Calculated properties

Calculations on spinel MgIn2O4 (space group Fd-3m) with DFT-PBEsol yield a volume of 12.7 Å³ per atom.

With MACE-MPA-0 (machine-learned potential), we obtain for LaY2LuO6 (space group P3m1) a volume of 14.2 Å³ per atom.

With PET-OMAD-S (machine-learned potential), we obtain for LiInSn (space group P63/mmc) a volume of 23.0 Å³ per atom. In experiments on LiInSn (F-43m), the volume is 24.80 Å³/atom (diffraction).

With SevenNet-0 (machine-learned potential), we obtain for tetragonal MgCa3O4 (space group P4/mmm) a volume of 13.2 Å³ per atom.

With rSCAN, we obtain for zinc-blende InP (space group F-43m) a volume of 25.6 Å³ per atom. In experiments on InP (F-43m), the volume is 25.41 Å³/atom (diffraction).

Calculations on tetragonal VTaS5 (space group I4mm) with DFT-PBE yield a volume of 31.8 Å³ per atom.

Calculations on rhombohedral NbZr6N7 (space group R-3m) ((0001) biaxial strain, ε = -1.5%) with MACE-MPA-0 (machine-learned potential) yield a volume of 11.9 Å³ per atom.

Calculations on TiPt3Al2 (space group P-3m1) with PET-OMat-S (machine-learned potential) yield a volume of 15.3 Å³ per atom.